DFT results

In experiments on unstrained In2Te3 (F-43m), the volume is 35.18 Å³/atom (diffraction). When In$_2$Te$_3$ [Cmc2$_1$, no. 36] ((001)-plane biaxial strain: +0.5%) is calculated with BEEF-vdW, the average volume per atom is 37.5 A^3/atom.
Measurements on MgGeO3 (C2/c) find a volume of 10.88 Å³/atom (293 K, diffraction). When MgGeO$_3$ [R3, no. 146] (ordered, space group R3, 62% unlike pairs) is calculated with DFT (PBEsol), the average volume per atom is 9.8 A^3/atom.
Measurements on CuTlS2 (I-42d) find a volume of 21.87 Å³/atom (diffraction). When CuTlS$_2$ [P$\bar{4}$m2, no. 115] is calculated with PBEsol+D3(BJ), the average volume per atom is 21.1 A^3/atom.
We ran MACE-MPA-0 (machine-learned potential) on Mn$_3$Si$_2$Te$_6$ [P$\bar{3}$1c, no. 163] (remark: not the ground state) and found that its average volume per atom is 28.2 A^3/atom.